DFT results

At the GGA-PBE level, MgPbC2N4 (C2/m) shows a mean Pb-site bond distance (CN = 6) of 2.627 Å.

Measurements on unstrained Sc2In (P63/mmc) find a = 5.05, c = 6.3 Å (powder). At the GGA-PBEsol level, Sc2In (P6_3/mmc) (under biaxial strain of +1% in the (11-20) plane) shows an a-axis length of 5.020 Å, a cell length c of 6.263 Å, a theoretical density of 5.017 g cm⁻³, an average distance from each atom to its closest neighbor of 2.965 Å, a shortest Sc–neighbor distance in the first coordination shell of 2.881 Å and a distance from Sc to its farthest first-shell neighbor of 3.320 Å.

At the GGA-PBE level, TiSi2TaC4 (P3m1) (+1.5% uniaxial deformation along [0001]) shows a volume per atom of 12 Å³ per atom.

At the CHGNet 0.3.0 (machine-learned potential) level, α-AlPO4 (+1.5% uniaxial deformation along [11-20]) shows an E_strain of 0.425 meV/atom and a tension-positive uniaxial stress of 0.695 GPa.

At the PBE+SOC level, GaAl2Sb3 (P3m1) (under biaxial strain of +1.6% in the (10-10) plane) shows a volume per atom of 31 Å³ per atom.

At the GGA-PBEsol level, In6Se7 (P2_1/m) shows a ΔEf of -0.5 eV per atom.

At the CHGNet 0.3.0 (machine-learned potential) level, Cs2NaAlF6 (Fm-3m) shows a modulus of rigidity (Hill average) of 14.19 GPa, a VRH Young's modulus of 38.45 GPa, an elastic constant C11 of 54.26 GPa, an elastic constant C12 of 38.93 GPa, an elastic constant C44 of 21.42 GPa and a Poisson's ratio (Voigt–Reuss–Hill average) of 0.354.

At the PET-OMat-S (machine-learned potential) level, V2GeSi3 (C2) (remark: without LO-TO splitting) shows a maximum zone-center phonon frequency (no LO-TO splitting) of 437 cm^-1.

At the GGA-PBE level, YNi2B2 (C2/c) shows an a-axis length of 8.392 Å, a unit-cell edge length b of 5.277 Å, a cell length c of 6.847 Å and a β (conventional cell) of 126.9 degrees.

At the GGA-PBE level, Ti3Co3Ge2Si (P-6) shows a volume per atom of 14 Å³ per atom.

At the GGA-PBEsol level, CoNi3Al4 (Im-3m) (+1% biaxial strain in the (001) plane) shows a volume per atom of 12 Å³ per atom.

According to AM05, HgZnSeTe (R3m) has a theoretical VBM–CBM gap of 0.0 eV.

In experiments on SrHfO3 (Pm-3m), the band gap is 6.1 eV (cubic perovskite). According to HSE06, cubic SrHfO3 has a theoretical VBM–CBM gap of 5.3 eV.

Experimentally, unstrained Al4C3 (R-3m) has a band gap of 3.0 eV (approximate value). According to HSE06@PBE, rhombohedral Al4C3 (R-3m) (under biaxial strain of -0.8% in the (0001) plane) has a theoretical VBM–CBM gap of 2.3 eV.

According to TPSS, HgSrN (P42/mmc) has a theoretical VBM–CBM gap of 0.0 eV.

When unstrained HfSiO4 (amorphous) is measured, the band gap is 6.0 eV. At the GW (G0W0 from PBE) level, HfSiO4 (Cmmm) (under biaxial strain of -3% in the (001) plane) shows a theoretical VBM–CBM gap of 4.0 eV.

At the GW (G0W0 from PBE) level, Al3P2As (Imm2) (under biaxial strain of +2.4% in the (001) plane) shows a theoretical VBM–CBM gap of 1.9 eV.

At the GGA-PBE level, γ-TiFeH2 (Cmmm) (under biaxial strain of -2.4% in the (001) plane) (remark: doubtful) shows an out-of-plane strain ε⊥ for the (001) orientation of 1.848 %.

At the GGA-PBEsol level, ordered Ga0.6Al0.4P (R3m) shows a theoretical lowest direct band-gap energy E_dir of 1.781 eV.

At the GGA-PBE level, CoCu2Pd3In6 (P2/m) shows a ΔEf of -0.2 eV per atom.

At the GGA-PBEsol level, InBN2 (R3) (remark: doubtful) shows a mean density of states in a window of roughly ±0.4 eV centred on EF of 0.068 states/eV per atom.

At the HSE06@PBE level, calcite-type GaBO3 (R-3c) shows a theoretical VBM–CBM gap of 5.6 eV.

According to GGA-PBEsol, Sc2GaAl3N6 (Cm) (-0.5% uniaxial deformation along [100]) has a theoretical lowest direct band-gap energy E_dir of 1.601 eV.

According to GGA-PBEsol, Ga7BN8 (Pm) has a theoretical VBM–CBM gap of 2.2 eV.